Simulation summary

Within PBEsol, RuPtS4 [Cmmm] (at 3 GPa) is found to have a calculated band gap of 0.00 eV.
GeSi2N4 [Cc] (-1.5% biaxial strain in the (001) plane) was studied in HSE06@PBE, where its calculated band gap equals 5.10 eV.
Hf4La2LiNaO12 [P1] was studied in HSE06, where its calculated band gap equals 5.48 eV.
Experimentally, BaS (Fm-3m) has a band gap of 3.88 eV. BaS (barium sulphide) [P6_3/mmc] (starting from the wurtzite structure) was studied in PBEsol, where its calculated band gap equals 2.39 eV.
the potassium tantalum vanadium oxide K2TaVO6 [Amm2] was studied in HSE06, where its calculated band gap equals 3.34 eV.
Within optB88-vdW, K10N3I [P-6m2] (+3.6% uniaxial strain along [0001]) is found to have a calculated band gap of 0.00 eV.
In the lab, Mg0.5Zn0.5O (alloy) shows a band gap of 4.5 eV (film). the magnesium zinc oxide MgZnO2 [P3m1] (ordered P3m1 structure with 33% unlike-atom pairs) was studied in HSE06@PBE, where its calculated band gap equals 3.26 eV.
Within PW91, the barium tantalum oxide BaTaO3 [Pm-3m] ((111) plane strained biaxially by +3%, remaining dimensions unchanged) is found to have a calculated band gap of 0.00 eV.
Within r²SCAN+rVV10, InGaNAs [Pm] (-0.5% uniaxial strain along [010]) is found to have a calculated band gap of 0.00 eV.
C6GeSi3 [Cm] (+1% equibiaxial strain in (001)) was studied in PBE, where its calculated band gap equals 0.00 eV.
N4Si2Zr [R3m] (+1.2% equibiaxial strain in (0001)) was studied in HSE06@PBE, where its calculated band gap equals 3.34 eV.
the lithium phosphide Li2P3 [C2/m] was studied in HSE06@PBE, where its calculated band gap equals 1.46 eV.
A nanosheet of Al2SeTe was studied in GLLB-SC, where its calculated band gap equals 2.82 eV.
Within HSE06, Ge2S5SbSc [P3m1] is found to have a calculated band gap of 1.06 eV.
When Al0.5Ga1.5O3 (alloy, monoclinic beta, C2/m) is measured, the band gap is 5.15 eV (film, XPS energy loss onset). Within PBE, the gallium aluminum oxide Ga3AlO6 [R3] ((0001) plane strained biaxially by +2%, remaining dimensions unchanged) is found to have a calculated band gap of 2.60 eV.
BeCl2 [P-3m1] (+0.8% uniaxial strain along [1-100]) was studied in GW (G0W0@PBE), where its calculated band gap equals 8.04 eV.
Within PBE, the yttrium scandium indium nitride YSc2In2N5 [R-3m] (+0.8% equibiaxial strain in (0001)) is found to have a calculated band gap of 0.78 eV.
Within HSE06@PBE, MgAl2HfO6 [Imm2] is found to have a calculated band gap of 5.72 eV.
When Mg3As2 (cubic, Ia-3) is measured, the band gap is 2.6 eV. Within B3LYP, β-trimagnesium diarsenide is found to have a calculated band gap of 2.02 eV.
Within HSE03, a nanosheet of tin bismuth gallium selenide SnBiGaSe4 (in the unit cell of SnBiSbSe4) is found to have a calculated band gap of 0.40 eV.
BaBiMn2Sb [P3m1] (in the unit cell of CaMn2SbBi) was studied in optB88-vdW, where its calculated band gap equals 0.00 eV.
Within TASK, the tin germanide Sn5Ge11 [P3m1] (under 2 GPa pressure) is found to have a calculated band gap of 0.00 eV.
the copper tin oxide CuSn3O4 [P4mm] (under 1 GPa pressure) was studied in LDA, where its calculated band gap equals 0.00 eV.
Within PBE0@PBE, Al2PAs [R3m] (-2.4% biaxial strain in the (11-20) plane) is found to have a calculated band gap of 2.35 eV.